Calculated properties

monoclinic CrTi2HfN4 (space group P2/m); PET-OMat-S (machine-learned potential); isotropic shear modulus μ (Hill approximation) 137.1 GPa; Young's modulus (Voigt–Reuss–Hill average) 348.1 GPa
rhombohedral ordered Sc0.5In0.5N (space group R-3m); PET-MAD-S 1.6 (machine-learned potential); isotropic shear modulus μ (Hill approximation) 114.2 GPa; Young's modulus (Voigt–Reuss–Hill average) 286.3 GPa; c11 384.5 GPa; c12 109.3 GPa; c13 94.78 GPa; c33 375.3 GPa
ZnAg3 (space group Pm-3m); CHGNet 0.3.0 (machine-learned potential); isotropic shear modulus μ (Hill approximation) 15.09 GPa; Young's modulus (Voigt–Reuss–Hill average) 42.86 GPa; c11 102.0 GPa; c12 83.72 GPa; c44 21.07 GPa; isotropic Poisson ratio (VRH) 0.420
tetragonal InScAl2N4 (space group P-42m); PBEsol; isotropic shear modulus μ (Hill approximation) 68.77 GPa; Young's modulus (Voigt–Reuss–Hill average) 181.5 GPa; c11 213.9 GPa; c12 140.2 GPa; c13 140.6 GPa
rutile MgF2 (space group P42/mnm); PBEsol; isotropic shear modulus μ (Hill approximation) 50.64 GPa; Young's modulus (Voigt–Reuss–Hill average) 129.6 GPa; c11 132.9 GPa; c12 88.55 GPa; c13 62.06 GPa [measured: shear modulus 53.9 GPa, Young's modulus 114 GPa (polycrystal, hot-pressed), C11 140.8 GPa (single crystal, 300 K), C12 90.03 GPa (single crystal, 300 K), C13 62 GPa (single crystal)]
monoclinic Ta2V3CN4 (space group Cm); PET-MAD-S 1.6 (machine-learned potential); isotropic shear modulus μ (Hill approximation) 229.7 GPa; Young's modulus (Voigt–Reuss–Hill average) 548.4 GPa
LiAg3I4 (space group C2/m); MACE-MPA-0 (machine-learned potential); isotropic shear modulus μ (Hill approximation) 9.19 GPa; Young's modulus (Voigt–Reuss–Hill average) 24.78 GPa
GaP; PBE; isotropic shear modulus μ (Hill approximation) 51.21 GPa; Young's modulus (Voigt–Reuss–Hill average) 125.6 GPa; c11 125.1 GPa; c12 52.38 GPa; c44 64.43 GPa [measured: shear modulus 58 GPa (zincblende, isotropic polycrystal average), Young's modulus 142 GPa, C11 141.2 GPa (single crystal, 300 K), C12 62.1 GPa (298 K), C44 70.47 GPa (zincblende, single crystal, 300 K, n-type, 1-8e16 cm-3)]
cubic ordered Sn0.5Si0.5O2 (space group F-43m); PBEsol; isotropic shear modulus μ (Hill approximation) 22.67 GPa; Young's modulus (Voigt–Reuss–Hill average) 63.63 GPa; c11 124.3 GPa; c12 101.9 GPa; c44 36.23 GPa; isotropic Poisson ratio (VRH) 0.403
rhombohedral Pd4Al3Sn (space group R3); PET-MAD-S 1.6 (machine-learned potential); isotropic shear modulus μ (Hill approximation) 54.86 GPa; Young's modulus (Voigt–Reuss–Hill average) 145.4 GPa; c11 214.5 GPa; c12 96.94 GPa; c13 103.5 GPa; c33 212.3 GPa
monoclinic CSi7 (space group Pm); PET-OMat-S (machine-learned potential); isotropic shear modulus μ (Hill approximation) 64.04 GPa; Young's modulus (Voigt–Reuss–Hill average) 157.9 GPa; isotropic Poisson ratio (VRH) 0.233; hardness (Vickers, empirical estimate) 9.670 GPa; polycrystalline longitudinal sound velocity 8.620 km/s; polycrystalline shear wave velocity 5.085 km/s
GaB3P4 (space group P-43m); MACE-MPA-0 (machine-learned potential); isotropic shear modulus μ (Hill approximation) 62.63 GPa; Young's modulus (Voigt–Reuss–Hill average) 160.3 GPa; c11 174.9 GPa; c12 94.68 GPa; c44 84.44 GPa; isotropic Poisson ratio (VRH) 0.280
rhombohedral SbInSe2Te (space group R3m); SevenNet-l3i5+D3(BJ) (machine-learned potential); isotropic shear modulus μ (Hill approximation) 12.85 GPa; Young's modulus (Voigt–Reuss–Hill average) 35.30 GPa; c11 64.25 GPa; c12 42.85 GPa; c13 38.06 GPa; c33 54.07 GPa
rhombohedral Ag2I3 (space group R-3c); PBEsol; isotropic shear modulus μ (Hill approximation) 4.21 GPa; Young's modulus (Voigt–Reuss–Hill average) 12.14 GPa; isotropic Poisson ratio (VRH) 0.442; polycrystalline longitudinal sound velocity 2.512 km/s; polycrystalline shear wave velocity 0.811 km/s; Debye temperature from elastic constants 87.56 K
tetragonal MnFe2Ni3 (space group P4/mmm); MEAM (force field); isotropic shear modulus μ (Hill approximation) 68.02 GPa; Young's modulus (Voigt–Reuss–Hill average) 180.4 GPa; c11 315.9 GPa; c12 84.18 GPa; c13 114.9 GPa; c33 296.2 GPa
tetragonal Zr2TiSiO8 (space group I-4m2); rigid-ion Morse (force field); isotropic shear modulus μ (Hill approximation) 83.20 GPa; Young's modulus (Voigt–Reuss–Hill average) 222.9 GPa; c11 433.3 GPa; c12 152.2 GPa; c13 126.5 GPa; c33 407.2 GPa
PbGe (space group F-43m); PET-OMat-S (machine-learned potential); isotropic shear modulus μ (Hill approximation) 22.12 GPa; Young's modulus (Voigt–Reuss–Hill average) 54.05 GPa; c11 54.81 GPa; c12 21.16 GPa; c44 26.57 GPa; isotropic Poisson ratio (VRH) 0.222
rhombohedral Ir3Pb2Se2 (space group R-3m); MACE-MPA-0 (machine-learned potential) (remark: doubtful: it relaxed to a cell whose proportions differ from the given one's by over 8%); isotropic shear modulus μ (Hill approximation) 27.56 GPa; Young's modulus (Voigt–Reuss–Hill average) 73.45 GPa; c11 141.0 GPa; c12 66.24 GPa; c13 50.06 GPa; c33 79.36 GPa
tetragonal YSc2AlN4 (space group I4/mmm); PBEsol; isotropic shear modulus μ (Hill approximation) 140.6 GPa; Young's modulus (Voigt–Reuss–Hill average) 342.1 GPa; c11 355.0 GPa; c12 91.86 GPa; c13 123.9 GPa
rhombohedral Co3Rh (space group R-3m); MACE-MPA-0 (machine-learned potential); isotropic shear modulus μ (Hill approximation) 110.0 GPa; Young's modulus (Voigt–Reuss–Hill average) 280.9 GPa; c11 393.1 GPa; c12 141.6 GPa; c13 107.8 GPa; c33 387.8 GPa
monoclinic Sr2RuNbO6 (space group C2/m); MACE-MPA-0 (machine-learned potential); isotropic shear modulus μ (Hill approximation) 46.73 GPa; Young's modulus (Voigt–Reuss–Hill average) 127.2 GPa; isotropic Poisson ratio (VRH) 0.361; polycrystalline longitudinal sound velocity 6.032 km/s; polycrystalline shear wave velocity 2.811 km/s; Debye temperature from elastic constants 400.2 K
alpha-PbO2 (space group Pbcn); PBEsol; isotropic shear modulus μ (Hill approximation) 41.31 GPa; Young's modulus (Voigt–Reuss–Hill average) 110.1 GPa; isotropic Poisson ratio (VRH) 0.333; polycrystalline longitudinal sound velocity 4.136 km/s; polycrystalline shear wave velocity 2.070 km/s; Debye temperature from elastic constants 288.7 K
rhombohedral NaSbS2 (space group R-3m); MACE-MPA-0 (machine-learned potential); isotropic shear modulus μ (Hill approximation) 23.47 GPa; Young's modulus (Voigt–Reuss–Hill average) 59.03 GPa; c11 79.59 GPa; c12 25.63 GPa; c13 25.51 GPa; c33 57.04 GPa
cubic Na2PtH6 (space group Fm-3m); vdW-DF; isotropic shear modulus μ (Hill approximation) 16.58 GPa; Young's modulus (Voigt–Reuss–Hill average) 40.51 GPa; c11 44.02 GPa; c12 14.41 GPa; c44 17.87 GPa